Sr7Cu44As23 (Fm-3m): theory against experiment

Volume. Measurements give 15.87 Å³/atom (295 K, diffraction). Calculations give 15.63 Å³/atom with r2SCAN.